compound & space group & functional & cell volume per atom [Å³ per atom] & measured \\
\hline
Cd2Si2SbPAs2 & C2 & DFT-PBEsol & 24.4 & - \\
DyAg2In & Fm-3m & DFT-PBEsol & 20.5 & volume = 20.62 Å³/atom (diffraction) \\